DFT results

Li₂WO₃(TeO₃) (No. 14), r2SCAN-optimized structure | HISS | computed electronic band gap: 5.5 eV
hexagonal lanthanum oxysulfide (No. 164) | r²SCAN+D4 | enthalpy of formation: -3.5 eV/atom; vs expt.: formation enthalpy -1724 kJ/mol, or -3.573 eV/atom (powder, average of compiled experimental values)
triiron phosphide (No. 82) | r²SCAN+D4 | unit-cell parameter a: 9.085 Å | unit-cell edge length c: 4.362 Å; vs expt.: a = 9.1, c = 4.45 Å (tetragonal)
dicalcium nitride (No. 166) | BLYP | isotropic modulus of rigidity: 14.0 GPa | Young's modulus (isotropic average): 36.7 GPa | aggregate Poisson's ratio: 0.314 | elastic tensor component C11: 97.7 GPa | elastic tensor component C12: 27.4 GPa | elastic tensor component C13: 4.8 GPa
alpha-Zr (P63/mmc) | r²SCAN+rVV10 | elastic tensor component C33: 172 GPa | elastic tensor component C44: 33.4 GPa | elastic tensor component C66: 45.9 GPa; vs expt.: C33 164.8 GPa (hcp, single crystal, 298 K), C44 32 GPa (hcp, single crystal, 298 K), C66 43.2 GPa (α, single crystal, 73 K)
anduoite (ruthenium diarsenide) | LAK | unit-cell parameter a: 5.493 Å | unit cell dimension b: 6.302 Å | unit-cell edge length c: 3.042 Å; vs expt.: a = 5.41, b = 6.17 Å (on the paper's own axes)
TiBr2 (P-3m1) | r²SCAN+rVV10 | μ_spin(Ti): 1.50 μ_B
kagome Fe3Sn2 (R-3m) | optB88-vdW | v_L: 4.67 km/s | S-wave velocity V_S: 2.59 km/s | Θ_D: 339 K